Calculated properties

At the PBEsol level, the (11-20) facet of rhombohedral Ag<sub>2</sub>BrI (R3m) (thickness t = 4.5 Å) shows a theoretical smallest direct gap of 2.044 eV.
According to PBE, the (111) surface of fluorite CdF2 (Fm-3m) (15.9 Å film) has a theoretical smallest direct gap of 3.290 eV. When bulk CdF2 (Fm-3m) is measured, the smallest direct gap is 8.4 eV.